DFT results

At the WC level, $\mathrm{Ti_{Al}}$ (site 2 of 2) in Al$_{6}$GaP$_{7}$ (space group R3) (sublattice concentration 1/12) shows a theoretical widest gap near the Fermi level of 1.227 eV and a theoretical gap between filled and empty levels of 0.000 eV.
At the r²SCAN level, the (1 0 0) surface plane of W$_{2}$Nb (space group Cmmm) (6.4 Å thick) shows a surface energy of 3.86 J/m².
According to OFR2, the (0 1 0) surface plane of PbGe$_{2}$F$_{6}$ (space group C2/m) (10.4 Å thick) (remark: doubtful: it includes the strain energy of another functional's geometry) has a surface energy of 0.07 J/m².
At the vdW-DF-cx level, $\mathrm{W_{Ti}}$ in IrTiSc (space group P31m) (sublattice concentration 1/9) shows a density of states within about 0.4 eV of the Fermi level of 1.016 states/eV per atom.
According to r²SCAN, Al substituting for B in W2B (space group I4/mcm) (1 in 8) has a substitution energy of 2.08 eV.
According to r²SCAN, the (1 0 0) surface plane of Pd$_{2}$PtCo$_{3}$ (space group C2/m) (10.9 Å thick) has a density of states within about 0.2 eV of the Fermi level of 0.890 states/eV per atom, a spin polarisation near the Fermi level of -69.02 % and a largest spin moment on one atom of 2.189 μB.
According to HSE, Co$_{3}$Al$_{2}$NiPt$_{4}$ (space group Amm2) has a formation energy of -0.76 eV per atom.
According to r²SCAN, the (1 1 0) surface plane of Co$_{5}$Si (space group P4/mmm) (7.3 Å thick) has a work function of 4.58 eV.
According to GGA-PBEsol, Zn$_{2}$Co$_{3}$Ge$_{2}$ (space group R$\bar{3}$m) has a bulk modulus of 165 GPa.
At the PET-OMat-S+D3(BJ) (machine-learned potential) level, $\mathrm{Se_{P}}$ (site 1 of 8) in ordered Ga$_{1.5}$Al$_{1.5}$BP$_{4}$ (space group R3m) (sublattice concentration 1/24) shows a substitution energy of 0.44 eV.
According to GGA-PBEsol, the (1 0 0) surface plane of ordered Ga$_{0.2}$Al$_{0.8}$N (space group I$\bar{4}$) (10.4 Å thick) has an ionization potential of 5.74 eV.
Experiment gives undoped MgSiP2 (chalcopyrite, I-42d) a band gap of 2.34 eV (UV-vis-NIR transmittance). According to GGA-PBEsol, $\mathrm{Rh_{Si}}$ in chalcopyrite MgSiP$_{2}$ (space group I$\bar{4}$2d) (sublattice concentration 1/10) (remark: doubtful: the moment doesn't fit the electron count, so bands are partly filled on this k-mesh) has a theoretical widest gap near the Fermi level of 0.346 eV and a theoretical gap between filled and empty levels of 0.000 eV.